Relaxed structures from a DFT study of interstitial Mn in TiO2 (P42/mnm)

They can include metastable forms and reference structures, such as a clean host or a free molecule. Learned potentials proposed many of the starting structures, and made any amorphous part.

A periodic cell (1 Mn, 52 O and 26 Ti atoms, charge +2, net moment 3 μB), relaxed in DD-RSH-CAM with forces of up to 0.20 eV/Å left:
79
Lattice="9.1927 0 -2.9531 0 4.5963 -8.8593 4.5963 9.1927 0" pbc="T T T"
Ti 6.864 6.947 -10.352
O 10.149 12.87 -10.44
O 8.257 5.471 -10.303
O 10.112 8.333 -10.315
O 8.278 10.054 -10.346
Ti 11.451 11.429 -10.271
Ti 4.873 4.526 -8.852
Mn 2.341 4.617 -8.854
Ti 9.335 4.667 -8.888
O 10.603 6.041 -8.869
O 1.354 6.125 -8.855
O 6.058 6.07 -8.852
O 3.208 7.804 -8.852
O 7.816 7.815 -8.857
O 5.993 10.587 -8.853
O 12.388 12.343 -8.867
Ti 9.225 9.116 -8.808
Ti 4.589 9.202 -8.845
O 10.578 10.611 -8.829
O 7.873 12.258 -8.848
O 0.98 3.816 -7.492
O 3.608 5.422 -7.42
O 8.317 5.495 -7.405
Ti 6.908 6.924 -7.395
O 5.506 8.332 -7.371
O 10.107 8.311 -7.369
O 8.294 10.042 -7.359
O 3.701 10.059 -7.365
Ti 11.578 11.503 -7.385
O 5.568 3.7 -7.256
Ti 2.304 7.071 -7.317
O 12.927 10.079 -7.345
Ti 6.94 11.286 -7.343
Ti 9.101 4.584 -5.978
O 3.187 3.16 -5.917
O 7.816 3.184 -5.892
Ti 4.552 4.576 -5.935
O 5.982 6.039 -5.917
O 10.595 6.011 -5.914
O 3.223 7.803 -5.876
O 7.797 7.778 -5.89
Ti 4.602 9.189 -5.891
O 5.993 10.598 -5.888
O 10.602 10.589 -5.883
Ti 9.294 9.202 -5.826
O 0.901 3.72 -4.451
Ti 6.875 6.934 -4.515
O 12.846 10.061 -4.455
Ti 2.322 2.304 -4.435
Ti 6.798 2.321 -4.395
O 5.471 3.712 -4.43
O 10.097 3.747 -4.443
O 3.696 5.489 -4.425
O 8.286 5.479 -4.436
Ti 11.425 6.819 -4.432
O 5.504 8.315 -4.402
O 10.071 8.282 -4.406
O 8.293 10.077 -4.419
Ti 2.369 6.895 -4.338
O 3.199 3.203 -2.97
O 7.801 3.188 -2.961
Ti 4.594 4.625 -2.954
Ti 9.139 4.635 -2.992
O 5.972 5.997 -2.958
O 10.581 5.964 -2.951
O 12.358 7.726 -2.956
O 1.403 1.448 -2.937
O 5.988 1.441 -2.934
O 3.213 7.756 -2.92
O 7.773 7.758 -2.93
Ti 9.079 9.142 -2.903
Ti 4.672 9.244 -2.924
Ti 13.434 9.163 -2.95
Ti 2.264 2.5 -1.512
O 5.496 3.731 -1.478
O 3.685 5.463 -1.471
Ti 6.899 6.715 -1.538
O 3.614 0.817 -1.422
O 5.587 8.404 -1.357

A periodic cell (1 Mn, 52 O and 26 Ti atoms, charge +1), relaxed in DD-RSH-CAM with forces of up to 0.11 eV/Å left:
79
Lattice="9.1927 0 -2.9531 0 4.5963 -8.8593 4.5963 9.1927 0" pbc="T T T"
Ti 6.879 6.95 -10.35
O 8.296 10.054 -10.352
O 10.149 12.91 -10.384
O 8.257 5.473 -10.296
O 10.107 8.354 -10.318
Ti 11.522 11.431 -10.323
Ti 4.817 4.517 -8.864
Mn 2.335 4.65 -8.86
O 6.017 6.022 -8.857
O 10.605 6.035 -8.851
O 1.227 6.215 -8.861
O 3.221 7.773 -8.86
O 7.798 7.797 -8.864
Ti 4.6 9.188 -8.859
Ti 9.2 9.188 -8.867
O 5.992 10.621 -8.862
O 7.96 12.214 -8.862
O 12.436 12.365 -8.876
Ti 9.237 4.627 -8.837
O 10.611 10.624 -8.85
O 1.027 3.823 -7.474
O 3.612 5.404 -7.456
O 8.323 5.491 -7.406
Ti 2.311 6.901 -7.386
Ti 6.932 6.903 -7.377
Ti 11.51 6.937 -7.381
O 5.511 8.318 -7.383
O 10.108 8.319 -7.38
O 3.715 10.069 -7.381
O 8.299 10.052 -7.364
O 12.932 10.081 -7.364
Ti 6.904 11.452 -7.377
Ti 11.581 11.47 -7.383
O 5.56 3.727 -7.341
O 3.212 3.18 -5.907
O 7.807 3.186 -5.898
Ti 4.593 4.592 -5.896
Ti 9.193 4.592 -5.89
O 5.988 6.022 -5.927
O 10.606 6.027 -5.911
O 3.216 7.795 -5.901
O 7.803 7.773 -5.906
Ti 4.635 9.158 -5.908
Ti 9.212 9.216 -5.918
O 6.012 10.611 -5.911
O 10.606 10.611 -5.915
O 10.106 3.761 -4.454
Ti 11.466 6.886 -4.452
O 12.851 10.061 -4.468
Ti 2.311 2.318 -4.435
Ti 6.844 2.32 -4.432
O 0.91 3.719 -4.438
O 5.483 3.717 -4.447
O 3.713 5.494 -4.438
O 8.298 5.484 -4.437
Ti 6.917 6.874 -4.442
O 5.507 8.308 -4.424
O 10.087 8.306 -4.416
O 8.308 10.08 -4.427
O 1.409 1.431 -2.958
O 3.205 3.198 -2.963
O 7.799 3.173 -2.962
Ti 9.226 4.583 -2.954
O 6.004 6.012 -2.953
O 10.608 6 -2.953
O 7.804 7.767 -2.962
O 12.397 7.77 -2.958
Ti 4.653 9.206 -2.952
Ti 9.172 9.171 -2.982
Ti 8.978 0.047 -2.948
O 5.975 1.43 -2.943
Ti 4.559 4.622 -2.95
O 3.233 7.773 -2.933
Ti 2.314 2.304 -1.475
O 5.497 3.726 -1.481
O 3.703 5.477 -1.477
Ti 6.915 6.836 -1.492
O 3.613 0.808 -1.406
O 5.625 8.422 -1.391

A periodic cell (1 Mn, 52 O and 26 Ti atoms, charge +1, net moment 4 μB), relaxed in DD-RSH-CAM with forces of up to 0.16 eV/Å left:
79
Lattice="9.1927 0 -2.9531 0 4.5963 -8.8593 4.5963 9.1927 0" pbc="T T T"
O 10.162 12.868 -10.462
O 8.289 10.028 -10.366
O 8.255 5.483 -10.315
Ti 6.861 6.962 -10.338
O 10.128 8.368 -10.314
Ti 11.459 11.413 -10.293
Mn 2.35 4.613 -8.874
Ti 9.316 4.615 -8.926
O 10.617 6.036 -8.889
O 6.083 6.068 -8.853
O 1.318 6.239 -8.863
O 3.227 7.815 -8.864
O 7.828 7.821 -8.863
O 5.997 10.585 -8.86
O 7.936 12.148 -8.852
O 12.387 12.364 -8.875
Ti 4.893 4.48 -8.85
Ti 9.227 9.12 -8.803
Ti 4.593 9.203 -8.848
O 10.58 10.629 -8.839
O 0.915 3.786 -7.468
O 3.694 5.456 -7.389
O 8.313 5.51 -7.398
Ti 6.902 6.915 -7.387
Ti 2.279 7.06 -7.355
O 5.512 8.331 -7.378
O 10.12 8.309 -7.384
O 8.301 10.017 -7.351
O 3.712 10.075 -7.377
O 12.927 10.09 -7.375
Ti 6.978 11.296 -7.368
Ti 11.603 11.484 -7.378
O 5.588 3.698 -7.241
Ti 4.572 4.619 -5.966
Ti 9.111 4.612 -5.993
O 3.185 3.167 -5.93
O 7.831 3.192 -5.897
O 6.008 6.046 -5.908
O 10.601 6.017 -5.936
O 3.224 7.816 -5.892
O 7.815 7.783 -5.883
Ti 4.618 9.19 -5.883
O 6.01 10.592 -5.894
O 10.615 10.594 -5.896
Ti 9.296 9.193 -5.824
O 0.896 3.723 -4.46
O 10.114 3.781 -4.47
Ti 11.438 6.829 -4.462
Ti 6.917 6.946 -4.481
O 12.844 10.07 -4.467
Ti 2.33 2.317 -4.446
Ti 6.803 2.348 -4.412
O 5.493 3.709 -4.414
O 3.713 5.497 -4.429
O 8.299 5.492 -4.438
Ti 2.366 6.895 -4.39
O 5.509 8.317 -4.409
O 10.097 8.275 -4.432
O 8.316 10.087 -4.434
O 3.199 3.217 -2.986
O 7.823 3.188 -2.971
Ti 4.6 4.64 -2.969
Ti 9.16 4.606 -3.01
O 5.992 5.993 -2.957
O 10.596 5.967 -2.963
O 12.352 7.741 -2.974
Ti 13.424 9.184 -2.966
O 1.417 1.444 -2.936
O 6.01 1.438 -2.947
O 3.213 7.762 -2.944
O 7.776 7.769 -2.924
Ti 4.69 9.209 -2.904
Ti 9.115 9.199 -2.889
O 3.696 0.864 -1.47
Ti 2.252 2.488 -1.51
O 5.508 3.725 -1.482
O 3.702 5.473 -1.479
Ti 6.951 6.704 -1.521
O 5.514 8.387 -1.403

A periodic cell (1 Mn, 52 O and 26 Ti atoms, charge +3, net moment 2 μB), relaxed in DD-RSH-CAM with forces of up to 0.13 eV/Å left:
79
Lattice="9.1927 0 -2.9531 0 4.5963 -8.8593 4.5963 9.1927 0" pbc="T T T"
Ti 6.901 6.993 -10.387
O 10.126 12.908 -10.36
O 8.264 5.478 -10.299
O 10.108 8.336 -10.324
O 8.281 10.05 -10.335
Ti 11.489 11.393 -10.27
Mn 2.301 4.597 -8.853
Ti 4.946 4.628 -8.859
Ti 9.322 4.688 -8.873
O 10.614 6.041 -8.869
O 1.352 6.147 -8.854
O 6.04 6.053 -8.852
O 3.213 7.808 -8.852
O 7.824 7.812 -8.856
Ti 4.598 9.193 -8.853
O 5.984 10.579 -8.853
O 7.845 12.239 -8.851
O 12.404 12.337 -8.871
Ti 9.217 9.129 -8.808
O 10.601 10.599 -8.832
O 1.022 3.834 -7.518
O 3.581 5.361 -7.514
O 8.332 5.498 -7.413
Ti 6.947 6.967 -7.353
O 5.515 8.326 -7.372
O 10.109 8.309 -7.363
O 8.294 10.038 -7.355
O 3.699 10.061 -7.366
Ti 6.931 11.299 -7.351
Ti 11.599 11.492 -7.393
O 5.546 3.728 -7.344
Ti 2.285 7.073 -7.337
O 12.932 10.077 -7.342
Ti 9.104 4.574 -5.96
O 3.193 3.156 -5.916
O 7.801 3.195 -5.905
Ti 4.527 4.543 -5.925
O 5.982 6.034 -5.935
O 10.599 6.021 -5.913
O 3.231 7.789 -5.888
O 7.79 7.769 -5.886
Ti 4.62 9.166 -5.889
O 5.989 10.602 -5.885
O 10.589 10.596 -5.895
Ti 9.286 9.216 -5.838
O 5.457 3.713 -4.457
Ti 6.843 6.877 -4.492
O 12.843 10.062 -4.455
Ti 2.301 2.3 -4.424
Ti 6.79 2.299 -4.406
O 0.905 3.721 -4.444
O 10.096 3.751 -4.444
O 3.7 5.482 -4.447
O 8.28 5.482 -4.436
Ti 11.441 6.825 -4.448
Ti 2.354 6.912 -4.353
O 5.497 8.309 -4.399
O 10.058 8.292 -4.386
O 8.293 10.069 -4.401
O 3.207 3.188 -2.961
O 7.787 3.19 -2.967
Ti 4.577 4.624 -2.956
Ti 9.173 4.662 -2.991
O 5.965 6.001 -2.958
O 1.408 1.442 -2.93
O 5.987 1.454 -2.928
O 10.566 5.978 -2.942
O 7.776 7.75 -2.931
O 12.349 7.736 -2.947
O 3.215 7.755 -2.911
Ti 9.067 9.103 -2.925
Ti 13.444 9.161 -2.941
Ti 4.671 9.25 -2.921
Ti 2.264 2.491 -1.494
O 5.498 3.729 -1.48
O 3.681 5.464 -1.473
Ti 6.911 6.718 -1.509
O 3.579 0.762 -1.329
O 5.617 8.428 -1.332

A periodic cell (1 Mn, 52 O and 26 Ti atoms, charge +3, net moment 4 μB), relaxed in DD-RSH-CAM with forces of up to 0.11 eV/Å left:
79
Lattice="9.1927 0 -2.9531 0 4.5963 -8.8593 4.5963 9.1927 0" pbc="T T T"
Ti 6.901 7 -10.391
O 10.137 12.901 -10.36
O 8.252 5.485 -10.299
O 10.107 8.334 -10.32
O 8.283 10.053 -10.338
Ti 11.489 11.386 -10.267
Mn 2.301 4.597 -8.852
Ti 4.991 4.623 -8.855
Ti 9.328 4.673 -8.889
O 10.618 6.033 -8.879
O 1.349 6.129 -8.856
O 6.059 6.056 -8.851
O 3.206 7.808 -8.855
O 7.818 7.816 -8.855
Ti 4.598 9.193 -8.853
O 5.991 10.578 -8.85
O 12.391 12.341 -8.87
Ti 9.228 9.133 -8.803
O 10.595 10.593 -8.83
O 7.848 12.257 -8.849
O 0.961 3.806 -7.498
O 3.644 5.394 -7.491
O 8.327 5.5 -7.412
Ti 6.957 6.974 -7.353
O 5.513 8.325 -7.373
O 10.105 8.306 -7.363
O 8.298 10.041 -7.354
O 3.702 10.059 -7.366
Ti 11.608 11.479 -7.391
O 5.557 3.725 -7.339
Ti 2.288 7.083 -7.328
O 12.932 10.076 -7.347
Ti 6.935 11.287 -7.343
Ti 9.099 4.581 -5.974
O 3.187 3.162 -5.919
O 7.799 3.191 -5.904
Ti 4.526 4.559 -5.935
O 5.991 6.035 -5.927
O 10.596 6.011 -5.917
O 3.225 7.795 -5.885
O 7.794 7.779 -5.882
Ti 4.618 9.166 -5.885
O 5.995 10.594 -5.881
O 10.591 10.599 -5.895
Ti 9.29 9.21 -5.824
O 5.458 3.714 -4.452
Ti 6.845 6.885 -4.497
O 12.832 10.065 -4.46
Ti 2.301 2.3 -4.424
Ti 6.782 2.311 -4.408
O 0.899 3.717 -4.448
O 10.092 3.749 -4.444
O 3.699 5.483 -4.447
O 8.285 5.485 -4.436
Ti 11.432 6.817 -4.446
O 5.498 8.308 -4.399
O 10.062 8.289 -4.387
O 8.298 10.073 -4.397
Ti 2.352 6.905 -4.349
O 3.202 3.196 -2.965
O 7.794 3.197 -2.969
Ti 4.579 4.624 -2.96
Ti 9.162 4.658 -2.996
O 5.972 5.995 -2.961
O 1.413 1.436 -2.927
O 5.998 1.449 -2.929
O 10.571 5.973 -2.943
O 12.331 7.734 -2.947
O 3.205 7.754 -2.919
O 7.771 7.757 -2.921
Ti 9.061 9.117 -2.91
Ti 4.672 9.233 -2.911
Ti 13.399 9.166 -2.944
Ti 2.261 2.503 -1.503
O 5.495 3.731 -1.48
O 3.684 5.465 -1.473
Ti 6.908 6.708 -1.518
O 5.554 8.396 -1.355
O 3.64 0.791 -1.349

A periodic cell (1 Mn, 52 O and 26 Ti atoms, charge +2, net moment 1 μB), relaxed in DD-RSH-CAM with forces of up to 0.11 eV/Å left:
79
Lattice="9.1927 0 -2.9531 0 4.5963 -8.8593 4.5963 9.1927 0" pbc="T T T"
Ti 6.886 6.972 -10.371
O 10.13 12.91 -10.363
O 8.26 5.476 -10.295
O 10.103 8.341 -10.315
O 8.287 10.045 -10.344
Ti 11.504 11.415 -10.286
Mn 2.3 4.597 -8.853
Ti 4.875 4.59 -8.857
Ti 9.296 4.654 -8.874
O 10.604 6.03 -8.863
O 1.291 6.189 -8.855
O 3.21 7.798 -8.853
O 7.806 7.805 -8.854
Ti 4.598 9.193 -8.853
O 5.987 10.588 -8.852
O 7.906 12.197 -8.851
O 12.407 12.346 -8.867
O 6.025 6.027 -8.847
Ti 9.213 9.15 -8.814
O 10.603 10.605 -8.839
O 0.991 3.795 -7.472
O 3.612 5.395 -7.47
O 8.324 5.494 -7.404
Ti 6.936 6.938 -7.364
O 5.506 8.317 -7.374
O 10.101 8.309 -7.369
O 3.704 10.07 -7.372
O 12.926 10.081 -7.352
Ti 6.933 11.348 -7.36
Ti 11.591 11.479 -7.387
O 5.544 3.725 -7.342
Ti 2.271 7.032 -7.348
O 8.294 10.036 -7.349
O 3.197 3.166 -5.909
O 7.798 3.195 -5.901
Ti 4.539 4.566 -5.927
Ti 9.121 4.578 -5.949
O 5.986 6.025 -5.922
O 10.602 6.023 -5.912
O 3.214 7.8 -5.895
O 7.787 7.768 -5.887
Ti 4.617 9.162 -5.888
O 6.003 10.589 -5.887
O 10.591 10.595 -5.898
Ti 9.268 9.212 -5.849
Ti 6.863 6.884 -4.478
O 12.844 10.065 -4.457
Ti 2.3 2.299 -4.423
Ti 6.798 2.311 -4.412
O 0.899 3.715 -4.439
O 5.464 3.709 -4.446
O 10.096 3.753 -4.45
O 3.703 5.49 -4.44
O 8.288 5.481 -4.43
Ti 2.334 6.906 -4.367
Ti 11.453 6.853 -4.436
O 5.494 8.3 -4.406
O 10.066 8.296 -4.394
O 8.298 10.075 -4.407
O 3.194 3.2 -2.959
O 7.786 3.185 -2.96
Ti 4.58 4.629 -2.957
Ti 9.178 4.64 -2.985
O 5.983 5.99 -2.951
O 12.364 7.763 -2.951
O 1.404 1.432 -2.937
O 5.983 1.445 -2.932
O 10.584 5.985 -2.945
O 3.211 7.765 -2.924
O 7.785 7.76 -2.937
Ti 9.094 9.136 -2.924
Ti 4.658 9.225 -2.918
Ti 13.514 9.2 -2.943
Ti 2.263 2.443 -1.486
O 5.494 3.72 -1.474
O 3.69 5.474 -1.471
Ti 6.926 6.758 -1.498
O 3.61 0.802 -1.374
O 5.586 8.395 -1.376

A periodic cell (1 Mn, 52 O and 26 Ti atoms, charge +2, net moment 5 μB), relaxed in DD-RSH-CAM with forces of up to 0.11 eV/Å left:
79
Lattice="9.1927 0 -2.9531 0 4.5963 -8.8593 4.5963 9.1927 0" pbc="T T T"
Ti 6.906 6.999 -10.384
O 8.278 10.02 -10.352
O 10.144 12.895 -10.355
O 8.246 5.491 -10.303
O 10.111 8.367 -10.306
Ti 11.483 11.387 -10.274
Mn 2.3 4.597 -8.853
Ti 9.322 4.63 -8.918
O 10.62 6.024 -8.899
O 1.301 6.255 -8.86
O 3.214 7.818 -8.858
O 7.819 7.819 -8.853
Ti 4.598 9.193 -8.853
O 12.379 12.346 -8.868
Ti 4.998 4.622 -8.848
O 6.07 6.051 -8.848
Ti 9.232 9.139 -8.791
O 5.983 10.569 -8.847
O 10.588 10.596 -8.83
O 7.896 12.132 -8.845
O 0.887 3.774 -7.456
O 3.715 5.422 -7.452
O 8.312 5.512 -7.403
Ti 2.251 7.087 -7.36
O 5.51 8.322 -7.37
O 10.106 8.297 -7.366
O 3.699 10.065 -7.365
O 12.919 10.081 -7.362
Ti 6.973 11.282 -7.359
Ti 11.618 11.463 -7.379
O 5.562 3.723 -7.336
Ti 6.968 6.97 -7.34
O 8.294 10.006 -7.329
Ti 4.525 4.592 -5.959
Ti 9.097 4.603 -5.992
O 3.184 3.166 -5.927
O 7.801 3.195 -5.903
O 6.001 6.04 -5.911
O 10.594 6.011 -5.929
O 3.216 7.804 -5.889
O 7.796 7.779 -5.87
Ti 4.621 9.172 -5.88
O 6.005 10.582 -5.873
O 10.589 10.595 -5.896
Ti 9.292 9.187 -5.807
O 10.095 3.784 -4.47
Ti 11.421 6.821 -4.459
Ti 6.841 6.885 -4.459
O 12.827 10.067 -4.463
Ti 2.3 2.299 -4.423
Ti 6.772 2.327 -4.42
O 0.891 3.716 -4.45
O 5.471 3.709 -4.437
O 3.702 5.487 -4.449
O 8.283 5.493 -4.433
Ti 2.357 6.905 -4.386
O 5.495 8.304 -4.397
O 10.077 8.278 -4.396
O 8.307 10.074 -4.396
O 3.192 3.208 -2.972
O 7.802 3.194 -2.969
Ti 4.576 4.618 -2.966
Ti 9.157 4.651 -3.008
O 5.981 5.986 -2.957
O 12.319 7.739 -2.951
Ti 13.392 9.169 -2.951
O 1.417 1.432 -2.919
O 6.011 1.444 -2.931
O 10.57 5.971 -2.946
O 3.196 7.75 -2.935
O 7.77 7.767 -2.9
Ti 4.673 9.199 -2.887
Ti 9.068 9.16 -2.88
Ti 2.223 2.508 -1.486
O 5.498 3.725 -1.48
O 3.687 5.468 -1.476
Ti 6.946 6.703 -1.485
O 3.714 0.823 -1.39
O 5.482 8.368 -1.394

A periodic cell (52 O and 26 Ti atoms), relaxed in DD-RSH-CAM with forces of up to 0.17 eV/Å left:
78
Lattice="9.1927 0 -2.9531 0 4.5963 -8.8593 4.5963 9.1927 0" pbc="T T T"
O 8.309 5.478 -10.335
Ti 6.877 6.897 -10.335
O 10.091 8.298 -10.332
O 8.303 10.083 -10.339
Ti 11.481 11.492 -10.323
O 10.084 12.896 -10.339
Ti 4.57 4.588 -8.857
Ti 9.243 4.612 -8.879
O 1.419 6.001 -8.855
O 6.014 6.007 -8.855
O 10.603 5.997 -8.862
O 3.193 7.783 -8.858
O 7.795 7.784 -8.859
Ti 4.587 9.187 -8.851
O 6.01 10.602 -8.86
O 10.609 10.601 -8.861
O 7.787 12.384 -8.86
O 12.379 12.374 -8.857
Ti 9.198 9.169 -8.839
O 0.894 3.708 -7.378
O 5.485 3.71 -7.379
O 3.716 5.476 -7.381
O 8.31 5.485 -7.377
Ti 2.274 6.912 -7.382
Ti 6.902 6.888 -7.391
O 5.489 8.3 -7.385
O 10.087 8.306 -7.386
O 3.711 10.081 -7.386
O 8.305 10.084 -7.384
O 12.903 10.085 -7.387
Ti 6.9 11.46 -7.378
Ti 11.535 11.485 -7.397
O 3.195 3.187 -5.904
O 7.793 3.193 -5.91
Ti 4.609 4.584 -5.926
Ti 9.179 4.59 -5.929
O 6.012 6.002 -5.906
O 10.61 6.007 -5.907
O 3.196 7.784 -5.906
O 7.787 7.78 -5.9
Ti 4.598 9.184 -5.905
Ti 9.232 9.212 -5.892
O 6.012 10.6 -5.908
O 10.601 10.596 -5.897
Ti 6.901 6.919 -4.46
Ti 2.323 2.305 -4.427
Ti 6.871 2.312 -4.422
O 0.897 3.707 -4.428
O 5.497 3.702 -4.426
O 10.092 3.701 -4.426
O 3.712 5.488 -4.422
O 8.308 5.483 -4.425
Ti 2.342 6.893 -4.403
Ti 11.472 6.889 -4.422
O 5.493 8.302 -4.432
O 10.085 8.3 -4.432
O 8.309 10.083 -4.431
O 12.909 10.076 -4.429
O 1.411 1.403 -2.953
O 6.015 1.413 -2.954
O 3.19 3.187 -2.954
O 7.787 3.19 -2.952
Ti 9.17 4.604 -2.959
O 10.602 6.004 -2.955
O 3.191 7.784 -2.957
O 7.791 7.787 -2.954
O 12.382 7.786 -2.956
Ti 13.759 9.183 -2.953
Ti 4.605 4.623 -2.949
O 6.008 6.001 -2.947
Ti 4.623 9.206 -2.932
Ti 9.17 9.177 -2.93
O 3.715 0.881 -1.477
Ti 2.269 2.33 -1.471
O 5.492 3.7 -1.476
O 3.711 5.485 -1.476
Ti 6.898 6.87 -1.48
O 5.49 8.305 -1.483

A periodic cell (1 Mn, 52 O and 26 Ti atoms, charge +7), relaxed in HSE06 with forces of up to 0.14 eV/Å left:
79
Lattice="9.1927 0 -2.9531 0 4.5963 -8.8593 4.5963 9.1927 0" pbc="T T T"
Ti 6.797 6.772 -10.377
Ti 11.491 11.501 -10.444
O 10.115 12.901 -10.392
O 8.316 5.477 -10.32
O 10.111 8.411 -10.311
O 8.286 10.133 -10.35
Ti 9.264 4.403 -9.015
Ti 4.624 4.383 -8.914
O 5.865 6.022 -8.861
O 1.395 6.07 -8.853
Ti 4.548 9.38 -8.913
Ti 9.279 9.528 -8.895
O 5.961 10.674 -8.9
O 10.639 10.711 -8.867
O 7.825 12.323 -8.876
O 12.472 12.38 -8.9
O 8.158 7.701 -8.76
O 10.411 6.218 -8.694
O 3.353 7.685 -8.738
O 0.975 3.743 -7.462
O 5.563 3.674 -7.405
O 3.752 5.43 -7.376
O 8.327 5.385 -7.395
Ti 5.085 6.781 -7.383
Ti 2.085 7.035 -7.405
Mn 9.167 6.964 -7.388
O 10.218 8.432 -7.412
O 5.572 8.518 -7.412
O 3.662 10.128 -7.402
O 8.274 10.069 -7.386
O 12.904 10.081 -7.386
Ti 6.898 11.457 -7.401
Ti 11.662 11.573 -7.384
O 10.404 6.187 -6.141
O 3.435 7.65 -6.061
O 8.176 7.698 -6.022
O 3.237 3.132 -5.932
O 7.902 3.196 -5.894
Ti 4.646 4.332 -5.886
O 5.897 6.019 -5.932
Ti 4.641 9.383 -5.916
Ti 9.346 9.5 -5.864
O 5.968 10.695 -5.903
O 10.67 10.711 -5.919
Ti 9.361 4.429 -5.776
O 8.305 5.468 -4.47
Ti 2.729 6.86 -4.48
O 5.565 8.34 -4.494
O 10.094 8.356 -4.5
O 12.927 10.104 -4.471
Ti 2.305 2.329 -4.377
Ti 7.029 2.352 -4.372
O 5.567 3.682 -4.405
O 0.957 3.771 -4.444
O 10.193 3.761 -4.358
O 3.719 5.387 -4.442
Ti 6.797 6.778 -4.423
Ti 11.49 7.012 -4.445
O 8.311 10.117 -4.436
Ti 9.164 0.122 -3.022
Ti 9.106 4.686 -2.962
O 5.997 6.013 -3
O 10.594 6.071 -3.002
O 3.299 7.754 -2.968
O 7.782 7.765 -3.027
O 12.389 7.819 -3.038
Ti 9.092 9.088 -3.003
Ti 4.722 9.199 -3.007
O 1.43 1.448 -2.945
O 6.041 1.416 -2.938
O 3.246 3.158 -2.932
O 7.822 3.19 -2.895
Ti 4.639 4.478 -2.893
O 3.684 0.819 -1.492
O 3.653 5.467 -1.543
Ti 6.825 6.974 -1.491
O 5.541 8.357 -1.491
Ti 2.466 2.204 -1.435
O 5.54 3.738 -1.435

A periodic cell (1 Mn, 52 O and 26 Ti atoms, charge +6, net moment 1 μB), relaxed in HSE06:
79
Lattice="9.1927 0 -2.9531 0 4.5963 -8.8593 4.5963 9.1927 0" pbc="T T T"
Ti 6.809 6.788 -10.371
O 8.286 10.12 -10.35
Ti 11.504 11.505 -10.45
O 10.123 12.902 -10.375
O 8.312 5.48 -10.323
O 10.114 8.401 -10.316
Ti 9.246 4.409 -8.999
Ti 4.594 4.373 -8.901
O 5.862 6.035 -8.864
O 1.4 6.062 -8.854
Ti 4.532 9.378 -8.917
Ti 9.276 9.515 -8.891
O 5.959 10.675 -8.91
O 10.642 10.691 -8.869
O 7.817 12.33 -8.893
O 12.469 12.383 -8.88
O 10.399 6.211 -8.695
O 3.355 7.688 -8.742
O 8.129 7.705 -8.732
O 0.972 3.75 -7.447
O 5.555 3.672 -7.402
O 3.748 5.433 -7.376
O 8.325 5.395 -7.368
Ti 5.087 6.779 -7.387
Ti 2.067 7.008 -7.382
O 10.185 8.412 -7.392
O 5.555 8.518 -7.422
O 3.663 10.13 -7.402
O 8.29 10.104 -7.402
O 12.905 10.074 -7.386
Ti 6.896 11.468 -7.436
Ti 11.624 11.533 -7.367
Mn 9.069 6.989 -7.305
O 10.39 6.185 -6.104
O 3.416 7.643 -6.051
O 8.124 7.726 -5.992
O 3.239 3.137 -5.932
O 7.894 3.18 -5.898
Ti 4.643 4.334 -5.876
O 5.9 6.021 -5.929
Ti 4.663 9.396 -5.914
Ti 9.267 9.423 -5.851
O 5.975 10.696 -5.914
O 10.65 10.681 -5.916
Ti 9.368 4.413 -5.792
Ti 6.943 6.874 -4.56
O 8.309 5.443 -4.473
Ti 2.687 6.851 -4.48
Ti 11.463 7.029 -4.453
O 5.589 8.359 -4.504
O 12.926 10.094 -4.466
Ti 2.325 2.347 -4.367
Ti 7.004 2.311 -4.395
O 5.567 3.675 -4.409
O 0.973 3.759 -4.444
O 10.199 3.753 -4.357
O 3.712 5.389 -4.442
O 10.168 8.409 -4.443
O 8.301 10.1 -4.429
Ti 9.174 0.109 -3.021
Ti 9.099 4.653 -2.968
O 6.032 6.03 -3.048
O 10.598 6.075 -3.002
O 3.292 7.75 -2.98
O 7.82 7.769 -3.033
O 12.413 7.806 -3.021
Ti 9.135 9.109 -2.973
Ti 4.738 9.192 -3.014
O 6.029 1.426 -2.924
O 1.432 1.451 -2.945
O 3.262 3.161 -2.933
O 7.826 3.182 -2.907
Ti 4.694 4.545 -2.904
O 3.669 5.473 -1.553
Ti 6.804 6.924 -1.575
O 3.69 0.827 -1.485
O 5.543 8.349 -1.503
Ti 2.481 2.229 -1.435
O 5.56 3.754 -1.443
